## ordered Cd₀.₇₅Zn₀.₂₅O (C2/m)
DFT (LDA) results
calculated bandgap energy: 0.00 eV
experiment: Cd0.75Zn0.25O (alloy, Fm-3m): optical gap = 2.8 eV

## rock-salt TiC (Fm-3m)
GFN1-xTB (tight binding) results
GH: 140.0 GPa
Hill Young's modulus EH: 358.7 GPa
elastic stiffness coefficient c11: 463.1 GPa
elastic stiffness coefficient c12: 177.4 GPa
elastic stiffness coefficient c44: 138.2 GPa
ν_VRH: 0.281
experiment: shear modulus = 186 GPa (single crystal, 298 K), Young's modulus = 470 GPa (fcc), C11 = 500 GPa (NaCl structure), C12 = 113 GPa (cubic, single crystal, 298 K), C44 = 175 GPa, Poisson's ratio = 0.191